Q: What does r2SCAN+rVV10 give for monoclinic CsRb2InBr3Cl (Pm, monoclinic)?
A: The formation energy is -1.83 eV/atom.

Task: estimate the HSE06 result for orthorhombic Al2Ga2N2AsSb (Pmm2, orthorhombic).
Answer: volume 18.3 Å³/atom

Q: What does r2SCAN give for tetragonal LaNbO4?
A: The computed smallest direct gap is 4.757 eV.
Experimentally, LaNbO4 (monoclinic fergusonite, C2/c) has a band gap of 4.35 eV (powder, UV-vis diffuse reflectance).

Q: What does PBEsol give for orthorhombic Ta3NbC2N2 (Pmm2, orthorhombic)?
A: The bulk modulus is 327 GPa.

Task: estimate the r2SCAN result for tetragonal HfTiNbPd (P4mm, tetragonal) (remark: doubtful).
Answer: Drude plasma energy (along c) 3.860 eV and resistivity times mean free path, ρλ (along c) 16.47 10⁻¹⁶ Ω m²

Task: estimate the HSE06 result for cubic MgLuYAl (F-43m, cubic).
Answer: formation energy -0.33 eV/atom

Task: estimate the EV93 result for tetragonal Ga4AlAs5 (I-4m2, tetragonal).
Answer: mean electron effective mass 0.08 m_e

Q: What does PET-OMat-S (machine-learned potential) give for NbNiGe (I4/mmm)?
A: The volume is 14.6 Å³/atom.

Task: estimate the PBEsol result for hexagonal NaBeSb (P-6m2, hexagonal).
Answer: volume 23.3 Å³/atom
Measurements on NaBeSb (P63/mmc) find a volume of 23.10 Å³/atom (diffraction).

Task: estimate the PET-OMat-S (machine-learned potential) result for BiSeO (I4/mmm).
Answer: volume 21.2 Å³/atom

Q: What does PBEsol give for AgAlO2 (Pna21) (+4.5% uniaxial strain along [001])?
A: The lowest optical phonon at the zone centre (negative if imaginary) is 48.36 cm⁻¹.

Task: estimate the PBE0+SOC result for Ag2Bi2SeSF4 (Amm2).
Answer: volume 21.2 Å³/atom

Q: What does rev-vdW-DF2 give for trigonal Zr3S4Se2 (P31m, trigonal)?
A: The computed band gap is 0.59 eV.

Task: estimate the r2SCAN result for orthorhombic CsPbBr2Cl (Cmc2_1, orthorhombic).
Answer: hole mass (harmonic mean over directions) 0.616 m_e, highest zone-centre vibration of the computed cell 159.0 cm⁻¹ and energy of mixing from CsPbBr3 and CsPbCl3 in the Cmcm structure 5.252 meV/atom

Task: estimate the r2SCANh result for Cs2RbBr3F6 (C2/m).
Answer: computed band gap 4.57 eV

Q: What does PBEsol give for monoclinic MgCd3Te3S (Cm, monoclinic)?
A: The lowest optical phonon at the zone centre (negative if imaginary) is 39.41 cm⁻¹.